{"formula": "zinc-blende cadmium selenide", "xc": "MACE-MPA-0 (machine-learned potential)", "shear modulus (Hill average) [GPa]": 12.49, "Young's modulus (Hill average) [GPa]": 33.83, "energy relative to the wurtzite structure [meV/atom]": 3.15, "experiment": "CdSe (F-43m): Young's modulus = 53 GPa (film, on GaSb (211)B substrate, nanoindentation); CdSe (P63mc): shear modulus = 15.3 GPa"}
{"formula": "ordered CdTe₀.₇₅Se₀.₂₅", "sg": "P4̄3m, #215", "xc": "PET-OMat-S+D3(BJ) (machine-learned potential)", "shear modulus (Hill average) [GPa]": 11.97, "Young's modulus (Hill average) [GPa]": 32.83, "elastic constant C11 [GPa]": 51.75, "elastic constant C12 [GPa]": 38.25, "elastic constant C44 [GPa]": 17.55, "Poisson's ratio (Hill average)": 0.372}
{"formula": "Ti3WGe3Si5", "sg": "P2", "xc": "PET-OMAD-S (machine-learned potential)", "shear modulus (Hill average) [GPa]": 107.3, "Young's modulus (Hill average) [GPa]": 259.4, "Poisson's ratio (Hill average)": 0.208, "longitudinal speed of sound in a polycrystal [km/s]": 6.613, "transverse speed of sound in a polycrystal [km/s]": 4.015, "elastic Debye temperature [K]": 544.8}
{"formula": "ZrN (zirconium nitride)", "sg": "Fm3̄m, #225", "case": "fixed InN cell", "xc": "PET-OMat-S (machine-learned potential)", "shear modulus (Hill average) [GPa]": 105.6, "Young's modulus (Hill average) [GPa]": 262.9, "elastic constant C11 [GPa]": 330.6, "elastic constant C12 [GPa]": 92.33, "elastic constant C44 [GPa]": 97.43, "Poisson's ratio (Hill average)": 0.245, "experiment": "unstrained ZrN (Fm-3m): C12 = 88 GPa (295 K, neutron scattering), Poisson's ratio = 0.26; unstrained ZrN (fcc, Fm-3m): Young's modulus = 510 GPa; unstrained ZrN (rock salt, Fm-3m): shear modulus = 153 GPa (average shear modulus), C11 = 471 GPa, C44 = 138 GPa"}
{"formula": "ordered Ge₀.₅Si₂Sn₀.₅C₂", "sg": "P3m1, #156", "xc": "SevenNet-0 (machine-learned potential)", "shear modulus (Hill average) [GPa]": 60.78, "Young's modulus (Hill average) [GPa]": 160.2, "elastic constant C11 [GPa]": 233.7, "elastic constant C12 [GPa]": 93.68, "elastic constant C13 [GPa]": 101.1, "elastic constant C33 [GPa]": 261.7}
{"formula": "AlGa₂N₃", "sg": "P3̄m1, #164", "case": "fixed AlSc₂N₃ cell", "xc": "DFT (r2SCAN)", "shear modulus (Hill average) [GPa]": 85.62, "Young's modulus (Hill average) [GPa]": 210.3, "elastic constant C11 [GPa]": 343.3, "elastic constant C12 [GPa]": 47.16, "elastic constant C13 [GPa]": -10.17}
{"formula": "KLaAl₂Ge₂", "sg": "Pmm2, #25", "xc": "PET-MAD-S 1.6 (machine-learned potential)", "shear modulus (Hill average) [GPa]": 38.58, "Young's modulus (Hill average) [GPa]": 94.06}
{"formula": "TiWRuPt", "sg": "P4mm, #99", "xc": "PET-OMat-S (machine-learned potential)", "shear modulus (Hill average) [GPa]": 59.64, "Young's modulus (Hill average) [GPa]": 163.3, "elastic constant C11 [GPa]": 257.9, "elastic constant C12 [GPa]": 212.8, "elastic constant C13 [GPa]": 180.9, "elastic constant C33 [GPa]": 229.3}
{"formula": "ordered Si₀.₅Sn₀.₅", "sg": "Imm2, #44", "xc": "DFT (r2SCAN)", "shear modulus (Hill average) [GPa]": 40.43, "Young's modulus (Hill average) [GPa]": 99.80, "Poisson's ratio (Hill average)": 0.234, "Vickers hardness (empirical estimate) [GPa]": 6.105, "longitudinal speed of sound in a polycrystal [km/s]": 5.087, "transverse speed of sound in a polycrystal [km/s]": 2.997}
{"formula": "Ni3GeSi", "sg": "Cmcm", "xc": "PET-OMat-S (machine-learned potential)", "shear modulus (Hill average) [GPa]": 54.59, "Young's modulus (Hill average) [GPa]": 147.1}
{"formula": "Zr₂Nb₃C₂N₃", "sg": "R3m, #160", "xc": "PET-OMat-S (machine-learned potential)", "shear modulus (Hill average) [GPa]": 139.4, "Young's modulus (Hill average) [GPa]": 353.5, "elastic constant C11 [GPa]": 429.8, "elastic constant C12 [GPa]": 151.5, "elastic constant C13 [GPa]": 180.0, "elastic constant C33 [GPa]": 402.5}
{"formula": "Sn₂SbCl", "sg": "P6̄m2, #187", "xc": "DFT (PBEsol)", "shear modulus (Hill average) [GPa]": 12.60, "Young's modulus (Hill average) [GPa]": 34.25, "elastic constant C11 [GPa]": 54.73, "elastic constant C12 [GPa]": 31.48, "elastic constant C13 [GPa]": 35.99, "elastic constant C33 [GPa]": 47.29}